Calculated properties

crystal	symmetry	case	method	remark	result	measured
fcc indium	-	(111) surface, 10.7 Å thick	r2SCAN+D4	-	N(E) within ~0.2 eV of E_F 0.364 states/eV per atom	-
BiSbSe₂Te	#160	2D slab, 2-layer	SevenNet-0+D3(BJ) (machine-learned potential)	-	energy of cleavage 0.47 J/m²	-
rocksalt tin selenide	#225	(110) surface, 6.4 Å thick	HSE06	-	theoretical VBM–CBM gap 0.00 eV	bulk SnSe (Pnma): band gap 0.9 eV (indirect)
IrGe	#62	(001) surface, 9.4 Å thick	r2SCAN	doubtful: the average over energy may be far from the value at the Fermi level itself, and can even change the other way	N(E) within ~0.2 eV of E_F 0.398 states/eV per atom	-
Fe₃Co	#71	-	PBEsol	-	theoretical VBM–CBM gap 0.00 eV	-
PbSnO₂	#11	-	r2SCAN+rVV10	-	theoretical direct gap E_g,dir 2.317 eV	-
CsRbO₆Cl₂	#160	V_Cl× (site 2 of 2), simulation box of 30 atoms	PBE	-	net magnetic moment of the simulation cell (spin only) 1.001 μ_B; largest atomic spin magnetic moment 0.338 μ_B	-
orthorhombic calcium chloride	#58	(001) surface, 4.1 Å thick	rSCAN	-	E_vac − E_CBM 2.16 eV	-
zirconia	-	(100) slab, roughly 7 Å in thickness, outermost O sites occupied by S	r2SCAN	-	theoretical VBM–CBM gap 0.00 eV	-
BaAlSiH	#156	(112̄0) surface, 4.3 Å thick	PBE	-	theoretical VBM–CBM gap 0.56 eV	-
double perovskite Cs₂AgInF₆	-	(110) surface, 6.4 Å thick	PBEsol	-	IP 6.28 eV	-
manganese bismuth	-	(101̄0) slab, with a thickness of about 11 Å	PBE	-	N(E) within ~0.2 eV of E_F 0.506 states/eV per atom; spin polarisation of the electronic states near the Fermi level -4.58 %; largest atomic spin magnetic moment 3.649 μ_B	-
PbSnBr₄	#12	-	rev-vdW-DF2	doubtful	harmonic mean of the directional hole effective masses 2.005 m0	-
InGaP₂	#156	-	PET-MAD-S 1.6+D3(BJ) (machine-learned potential)	-	formation energy per atom -0.39 eV/atom	-
ScNi2Si2	I4/mmm	neutral Ni vacancy, 25-atom cell, from the pure elements	LDA	doubtful: it includes the strain energy of another functional's geometry	formation energy E_f 1.83 eV	-
gallium niobate	#119	(100) surface, 3.8 Å thick	PBEsol	-	IP 7.91 eV	-
Zn₂STe	#156	(112̄0) surface, 6.1 Å thick	r2SCAN+D3(BJ)	-	IP 5.85 eV	-
HfZrTiN₃	#44	-	PET-MAD-S 1.6 (machine-learned potential)	-	B_0 224 GPa	-
sodium bismuth sulfide	#166	(112̄0) surface, 8.1 Å thick	PBE	-	theoretical VBM–CBM gap 1.83 eV	NaBiS2 (alloy, Fm-3m): band gap 1.4 eV (nanostructure, optical absorption)
PdTeSe	#156	I_Se, 1-in-9 replacement	r2SCAN	-	N(E) within ~0.4 eV of E_F 0.421 states/eV per atom	-
Zr₃Ti₄NbN₈	#6	-	vdW-DF-C09	doubtful: it includes the strain energy of another functional's geometry	formation energy per atom -2.13 eV/atom	-
hexagonal diamond (carbon)	-	(0001) surface, 18.7 Å film with H-terminated surfaces	PBEsol	-	E_vac − E_CBM 0.78 eV	-
manganese	#225	(111) surface, 14.2 Å thick	MACE-MPA-0 (machine-learned potential)	-	surface energy γ 2.20 J/m²	-
protactinium dicarbide	-	(001) slab, roughly 9 Å in thickness, outermost C sites occupied by Si	LDA	-	theoretical VBM–CBM gap 0.00 eV	-